First-principles data

formula & symmetry & case & functional & remark & volume per atom [Å³ per atom] & observed \\
\hline
Co-In compound CoIn & #221 & - & HSE06 & doubtful & 17.5 & - \\
indium copper manganese sulfide (In$_{2}$CuMnS$_{4}$) & #38 & - & r²SCAN & - & 22.9 & - \\
Ta-Ru-Cu-Ni compound Ta$_{2}$Ru$_{4}$CuNi & #123 & - & PBEsol & - & 13.7 & - \\
Cu2 Se2 Te1 Ti1 & #44 & biaxial ε$_{∥}$ = +1.5%, (001) plane & HSE06 & - & 24.0 & - \\
Ge2 Hf1 Nb3 Si2 & #6 & - & PBEsol & - & 16.2 & - \\
C$_{14}$H$_{14}$Cl$_{2}$N$_{2}$O$_{4}$Pt & #15 & - & HSE06+D3 & - & 10.9 & volume = 10.99 Å³/atom (150 K, diffraction) \\
magnesium cadmium zinc selenide (Mg$_{3}$Cd$_{2}$ZnSe$_{6}$) & #156 & - & LDA & - & 25.2 & - \\
S2 Se2 Sn2 Te2 Ti1 & #12 & - & rev-vdW-DF2 & - & 26.0 & - \\
Fe3CoSi4 & R3 & +3.6% biaxial strain in the (0001) plane & MACE-MPA-0 (machine-learned potential) & - & 11.2 & - \\
HfTe & P4/nmm & +2.4% biaxial strain in the (001) plane & HSE06+D3(BJ) & doubtful: it relaxed to a cell whose proportions differ from the given one's by over 8% & 22.6 & - \\
O6 Pb1 Te1 W1 & #143 & - & WC & - & 14.9 & - \\
Pd-Co-Sn compound PdCo$_{2}$Sn$_{4}$ & #12 & biaxial ε$_{∥}$ = +0.8%, (100) plane & HISS & - & 18.1 & - \\
titanium palladium indium antimonide (Ti$_{2}$Pd$_{2}$InSb) & #40 & 2.5 GPa & SG4 & - & 18.9 & - \\
Mg-Ta-Co-Au compound MgTaCoAu & #99 & - & r²SCAN & - & 15.7 & - \\
As1 C2 Sb1 Sc4 & #187 & - & r²SCAN & - & 17.3 & - \\
C$_{7}$H$_{8}$Cl$_{2}$O$_{4}$ & #5 & 4 GPa & rVV10 & - & 9.3 & C7H8Cl2O4 (C2) at ambient pressure: volume = 11.42 Å³/atom (100 K, diffraction) \\
Al1 As1 Ga1 P1 & #25 & - & r²SCAN & - & 21.6 & - \\
silver molybdenum bromide (Ag$_{2}$MoBr$_{6}$) & #148 & +1% axial strain in the [11-20] direction & r2SCAN+rVV10 & - & 27.0 & - \\
La2 S1 Te2 & #166 & - & r2SCAN+D3(BJ) & - & 35.4 & - \\
Zr2AuAl & I4/mmm & - & r²SCAN & doubtful & 19.2 & - \\
Re3Fe & P63/mmc & - & HSE06 & doubtful & 14.0 & - \\
Ca-Ru-In compound CaRuIn & #62 & - & PBEsol & - & 21.3 & - \\
ordered Sn$_{0.5}$Ge$_{0.125}$Si$_{0.375}$ & #156 & 1 GPa & PBEsol & - & 26.5 & - \\
Pb3SnS4 & Pmn21 & - & PBEsol & - & 25.3 & - \\